DFT results

| formula | space group | case | experiment | functional | remark | result |
|---|---|---|---|---|---|---|
| Lu2AgSn | Fm-3m, no. 225 | - | - | PBEsol | - | elastic stiffness constant C44 44.00 GPa; direction-averaged Drude plasma frequency 3.665 eV; bulk resistivity × MFP, directional mean 14.03 10⁻¹⁶ Ω m²; ν_VRH 0.376 |
| Y3InZn2 | P4/mmm, no. 123 | - | - | vdW-DF2 | - | near-Fermi-level density of states (DOS, window half-width ≈ 0.4 eV) 0.856 states/eV per atom |
| As2Se3 | C2/m, no. 12 | -1.5% uniaxial strain parallel to [010] | - | r²SCAN+D3(BJ) | - | elastic strain energy 1.596 meV/atom; applied uniaxial stress (σ > 0 for tension) -1.442 GPa |
| V3B4 | Immm, no. 71 | -2% uniaxial strain parallel to [100] | - | r2SCAN | - | calculated energy band gap 0.00 eV |
| TaRhNi2 | P4/mmm, no. 123 | - | - | PBEsol | - | formation energy -0.47 eV per atom |
| Ni3Zn3Ga | R-3m, no. 166 | - | - | PBEsol | without LO-TO splitting | highest Γ-point phonon frequency 292 cm^-1 |
| CoFeSb | P4/nmm, no. 129 | - | - | HSE06 | - | formation energy -0.20 eV per atom |
| InGaAl2Sb2As2 | Cm | - | - | PBEsol | - | formation energy -0.19 eV per atom |
| NaCl-type SrO | - | +1.5% uniaxial strain parallel to [001] | - | r2SCAN | - | elastic strain energy 1.779 meV/atom; applied uniaxial stress (σ > 0 for tension) 2.264 GPa |
| Na2CdZnF6 | Fm-3m, no. 225 | - | - | DD-RSH-CAM | - | calculated energy band gap 9.47 eV |
| B2 CoAl | Pm-3m, no. 221 | - | - | MS2 | - | V/N 11.3 Å³/atom |
| Ti6Sn2O | Fm-3m, no. 225 | - | - | PET-OMat-S (machine-learned potential) | without LO-TO splitting | highest Γ-point phonon frequency 420 cm^-1 |
| scheelite-type PbMoO4 | - | at p = 3 GPa | PbMoO4 (I41/a) at ambient pressure: volume = 14.90 Å³/atom (diffraction) | B3LYP | - | V/N 15.1 Å³/atom |
| AgSeO3 | P21/m | +4.5% biaxial strain in the (001) plane | - | MACE-MPA-0 (machine-learned potential) | - | elastic strain energy 14.75 meV/atom; mean in-plane stress σ_∥ (positive = tensile) 3.403 GPa |
| MgAg4Zn2Ga | P4/mmm, no. 123 | in the unit cell of MgPd4Zn2Ga | - | optPBE-vdW | - | calculated energy band gap 0.00 eV |
| PtGeSi | P4/nmm, no. 129 | - | - | r2SCAN | - | product of resistivity and electron mean free path along the c direction 11.65 10⁻¹⁶ Ω m² |